Computed values

Calculations on Pb2SeTe (R3m) (using the Hg2SeTe cell parameters) with DFT-PBE yield a lowest optical phonon at the zone centre (negative if imaginary) of 35.97 cm⁻¹. Calculations on MgGeTi2O6 (R3) with SevenNet-l3i5 (machine-learned potential) yield a formation energy of -2.52 eV/atom. Calculations on HfZr3O8 (C222) with DFT-r2SCAN yield a volume of 14.2 Å³/atom. With PBE+D3(BJ), we obtain for 4H-silicon carbide (initial space group P63mc, form 1) a calculated band gap of 2.23 eV. Measurements on it find a band gap of 3.2 eV (4H, indirect). Calculations on InCuO (C2/c) with DFT-r2SCAN yield a volume of 18.1 Å³/atom. With DFT-PBE, we obtain for Zr2Ni8AgGa (R3m) ((0001) biaxial strain, ε = -2%) a density of states within about 0.4 eV of the Fermi level of 0.753 states/eV per atom, an energy relative to the unstrained cell of 10.79 meV/atom and a mean in-plane stress, positive in tension of -6.622 GPa. Calculations on ZnSiO3 (zinc metasilicate) (Pnma) with MACE-MPA-0 (machine-learned potential) yield a shear modulus (Hill average) of 127.8 GPa, a Young's modulus (Hill average) of 324.3 GPa, an energy relative to the Cm structure of -24.09 meV/atom, a Poisson's ratio (Hill average) of 0.268, a longitudinal speed of sound in a polycrystal of 8.597 km/s and a transverse speed of sound in a polycrystal of 4.837 km/s. With DFT-PBEsol, we obtain for GaAlO3 (R32) ((0001) biaxial strain, ε = +1.5%) a calculated band gap of 3.70 eV. As measured, GaAlO3 (alloy, R-3c) has a band gap of 6.45 eV (film, XPS energy-loss onset). With DFT-PBEsol, we obtain for TaNbIr2 (P4/mmm) a lattice constant a of 2.847 Å, a lattice constant c of 7.695 Å, a density of 17.52 g/cm³ and a mean distance to the nearest neighbour of 2.781 Å. Calculations on BaPbTi2O6 (Fm-3m) with WC yield a calculated band gap of 1.86 eV. Calculations on rutile TiO2 (P42/mnm) with SevenNet-0 (machine-learned potential) yield a formation energy of -3.06 eV/atom. When it is measured, the formation enthalpy is -218 kcal/mol (rutile, 298 K). Calculations on RuCoAl2 (P4/mmm) with DFT-PBEsol yield a formation energy of -0.60 eV/atom. Calculations on SrAl2ZrO6 (Imm2) (at 1.5 GPa) with DFT-PBE (remark: doubtful) yield a hole mass (harmonic mean over directions) of 1.317 m_e. With DFT-PBE, we obtain for WMoO6 (P4mm) (under uniaxial strain of +0.8% in the [100] direction) a volume of 14.5 Å³/atom. Calculations on Tl2SrPbI6 (C2/m) ((001) biaxial strain, ε = -3%) with DFT-PBEsol yield an energy relative to the unstrained cell of 6.828 meV/atom and a mean in-plane stress, positive in tension of -0.977 GPa. Calculations on Fe3GaB (Pm-3m) (magnetic moments reversed on every other (111) plane) with PW91 yield a density of states within about 0.4 eV of the Fermi level of 0.937 states/eV per atom, a largest spin moment on one atom of 1.797 μB and an energy relative to the ferromagnetic start of 40.51 meV per Fe atom.